Simulation summary

At the r2SCAN+U level, CoF2 in P3221 shows a volume per atom of 13.5 Å^3/atom. In experiments on CoF2 (P42/mnm), the volume is 11.69 Å³/atom (diffraction). At the r2SCAN level, potassium gold telluride (KAuTe) in #51 shows a total magnetic moment per atom of 0.00 μ_B/atom. At the HSEsol level, Bi1 Br2 Cu1 Te1 in #164 shows a formation energy of -0.48 eV atom⁻¹. According to r2SCAN, the (110) surface of VRe₃ intermetallic in #223 has an E_vac − E_F of 3.99 eV. At the r2SCAN+U level, Br1 F5 Fe2 in #44 shows a volume per atom of 15.1 Å^3/atom. At the PBE level, LaNi intermetallic in #63 shows a volume per atom of 23.1 Å^3/atom. According to r2SCAN, Ag1 As1 O3 in #148 has a volume per atom of 11.9 Å^3/atom. When Ag1 As1 O3 (Pca21) is measured, the volume is 13.57 Å³/atom (diffraction). According to r2SCAN+rVV10, KTlO2 in R-3m has a mass per unit volume of 7.39 g/cm³, an energy above the convex hull of competing phases of -149 meV/atom and an atomisation energy per atom of 3.47 eV atom⁻¹. At the r2SCANh level, CsReO4 in I41/a shows a total magnetic moment per atom of 0.00 μ_B/atom. According to r2SCAN, strontium ruthenium oxide (SrRu₂O₆) in #12 has a formation energy of -1.56 eV atom⁻¹. At the r2SCAN level, MgPt2Zn in I4/mmm shows a formation energy of -0.78 eV atom⁻¹. According to r2SCAN+rVV10, strontium iron oxide (Sr₂Fe₂O₅) in #139 has a formation energy of -2.23 eV atom⁻¹. Experimentally, Sr2Fe2O5 (Ima2) has a formation enthalpy of -509.6 kcal/mol, or -2.455 eV/atom (298 K).